C8H8N2O4 (P-1): calculated and measured properties

Volume
- calculated, r2SCAN+rVV10: 9.03 Å³/atom
- experiment: 9.86 Å³/atom (298 K, diffraction)